1. In5P2As3 (Cm): LDA heat of formation -0.21 eV atom⁻¹
2. Sc3B5N8 (P3m1): PBE+D3(BJ) average volume per atom 10.0 A^3/atom
3. InGaSe3 (R-3): GGA-PBE G_Hill 15.75 GPa, E_VRH 43.40 GPa, elastic tensor component C11 92.10 GPa, elastic tensor component C12 56.62 GPa, elastic tensor component C13 36.19 GPa, elastic tensor component C33 92.26 GPa
4. Cs2Sc2SO3 (R-3m): GGA-PBE (remark: doubtful) orientationally averaged effective hole mass (harmonic average) 1.884 m₀
5. Co5Ag6Cu (P3m1): PET-OMat-S (machine-learned potential) average volume per atom 14.6 A^3/atom
6. CaTaO3 (Pm-3m), uniaxial [110] strain of +1.5%, laterally clamped: GGA-PBEsol average nearest-neighbour interatomic distance 2.164 angstrom, shortest bond length from Ca to its first coordination sphere 2.819 angstrom, longest Ca bond length in the first coordination shell 2.861 angstrom
7. Sr2TiSnO6 (P4/mmm): revPBE heat of formation -2.57 eV atom⁻¹
8. CrNiSe2 (P-3m1), 2.5 GPa: r²SCAN magnetic moment per atom 0.50 Bohr magnetons per atom
9. periclase (MgO): PET-OMAD-S (machine-learned potential) average volume per atom 9.4 A^3/atom [measured: volume 9.34 Å³/atom (diffraction)]
10. SnGeSeTe (Pmm2): r²SCAN average volume per atom 28.8 A^3/atom
11. Mn2SeTe (C222), +2% uniaxial strain parallel to [001]: GGA-PBE magnetic moment per atom 0.00 Bohr magnetons per atom
12. ilmenite AgSbO3 (R-3): LDA (remark: doubtful: it relaxed to a cell whose proportions differ from the given one's by over 8%) average volume per atom 13.2 A^3/atom [measured: AgSbO3 (Fd-3m): volume 13.44 Å³/atom (298 K, diffraction)]
13. CoMnP (P-62m), uniaxial [1-100] strain of +1.5%, laterally clamped: GGA-PBEsol D(E) averaged from about 0.2 eV below to about 0.2 eV above E_F 0.574 states/eV per atom, spin polarisation near the Fermi level -27.96 %, highest spin moment of any atom 2.696 μ_B, strain energy per atom 2.628 meV atom⁻¹, applied uniaxial stress (σ > 0 for tension) 5.355 GPa
14. PbCdS2O6 (Pm), (001) in-plane biaxial strain of +1.5%: PET-OMAD-S (machine-learned potential) strain energy per atom 1.490 meV atom⁻¹, avg. in-plane stress (+ = tension) 1.107 GPa
15. Mg2CdWO6 (Imm2): HSE06@PBE computed minimum direct band gap 3.444 eV
16. SnCdSe2, sheet: HSE06@PBE computed minimum direct band gap 2.377 eV
17. ZnCdV2O7 (C2), 33% unlike-species pairs, C2 ordering: GGA-PBEsol heat of formation -2.02 eV atom⁻¹
18. InTaO4 (P-4m2), using the TiTaO4 cell parameters: GGA-PBEsol average nearest-neighbour interatomic distance 2.003 angstrom, mean bond length between the In site and its 4 nearest neighbours 2.050 angstrom
19. CrF3 (R-3c), (0001) in-plane biaxial strain of +2.4%: SevenNet-l3i5 (machine-learned potential) average volume per atom 13.1 A^3/atom
20. Sn3Si2GeSe12 (P1): SevenNet-0 (machine-learned potential) average volume per atom 30.1 A^3/atom
21. Pb2SSe (C2/m), +1% biaxial strain in the (001) plane: PET-MAD-S 1.6 (machine-learned potential) average volume per atom 28.4 A^3/atom
22. Ca2BiTaO6 (P21/c): PBE0 computed energy band gap 1.60 eV
23. RbMgInP2 (P-4m2): GGA-PBEsol orientationally averaged effective hole mass (harmonic average) 0.720 m₀
24. AgO (P42/mmc), (001) in-plane biaxial strain of +0.8%: GGA-PBE D(E) averaged from about 0.2 eV below to about 0.2 eV above E_F 0.430 states/eV per atom, Fermi-surface average of v_F 3.637 10⁵ m/s, strain energy per atom 0.653 meV atom⁻¹, avg. in-plane stress (+ = tension) 0.810 GPa